First-principles data

- MgSc3O (Pm-3m): MACE-MPA-0 (machine-learned potential) mean atomic volume 18 Å³ per atom
- PtIrMnV (Pmmm): r2SCAN-L (remark: doubtful) magnetic moment per atom 0.4 Bohr magnetons per atom
- SnSi$_7$ (Cm), (001) in-plane biaxial strain of +0.8%: PBEsol strain-induced change in total energy 1.425 meV/atom, mean in-plane stress (negative in compression) 1.311 GPa
- Cu3Au-type Ir$_3$Nb, ε_[110] = +2%, uniaxial: HSE06 lowest zone-centre optic mode frequency (negative when imaginary) 127.8 cm^-1
- Al$_2$ZnTi (I4/mmm): SevenNet-l3i5 (machine-learned potential) C44 38.45 GPa, Poisson's ratio from the Hill-averaged bulk and shear moduli 0.337, isotropic aggregate V$_P$ 5.817 km s⁻¹, speed of sound (shear waves, polycrystal) 2.884 km s⁻¹, Θ$_D$ (elastic) 384.6 K
- SnSiSe$_4$ (I$\bar{4}$): PBEsol arithmetic mean of the Voigt and Reuss shear moduli 10.29 GPa, Hill Young's modulus E$_H$ 25.65 GPa, C11 31.37 GPa, C12 0.20 GPa, C13 18.40 GPa
- HgZn2CdSSe3 (Cm): r2SCAN harmonic average of the effective mass of holes over crystal directions 0.218 m_e, ω$_{max}$(Γ) of the simulation cell 270.0 cm^-1, alloy formation enthalpy from the Cm parent compounds HgZn$_3$SSe$_3$ and HgCd$_3$SSe$_3$ 7.111 meV/atom
- NbZrHfTe$_6$ (P3m1), (0001) in-plane biaxial strain of -0.8%: rVV10 lowest zone-centre optic mode frequency (negative when imaginary) 20.29 cm^-1
- AlGaTeS (P3m1): r2SCAN+D3(BJ) ΔH$_f$ -0.7 eV per atom
- RbCs$_2$Br$_3$ (P$\bar{3}$m1): PBEsol lowest zone-centre optic mode frequency (negative when imaginary) 38.41 cm^-1, average high-frequency dielectric constant 2.637, long-wavelength index of refraction (isotropic average) 1.624, birefringence (n$_e$ − n$_o$) 0.002
- MoPt3 (Pmmn), +1.6% biaxial strain in the (100) plane: MEAM (force field) lowest zone-centre optic mode frequency (negative when imaginary) 64.91 cm^-1
- YGe3 (Pm-3m): PBEsol (remark: doubtful) average band velocity magnitude at E$_F$ 7.385 10⁵ m/s
- SnCu$_4$SiS$_6$ (Cm), (001) in-plane biaxial strain of -1.2%: DD-PBE0 computed minimum direct band gap 1.232 eV; vs expt.: unstrained Cu2Sn0.5Si0.5S3 (alloy, Cc): band gap = 1.4 eV
- Zn$_{10}$PdCo (C2/m): LDA density of electronic states g(E) within roughly 0.4 eV on either side of the Fermi level 0.323 states/eV per atom
- CaIn2O4 (Fd-3m): PBEsol (remark: without LO-TO splitting) maximum zone-center phonon frequency (no LO-TO splitting) 581 cm^-1
- CdMn2NAs (Cmcm): r2SCAN (remark: doubtful: it relaxed to a cell whose proportions differ from the given one's by over 8%) magnetic moment per atom 0.0 Bohr magnetons per atom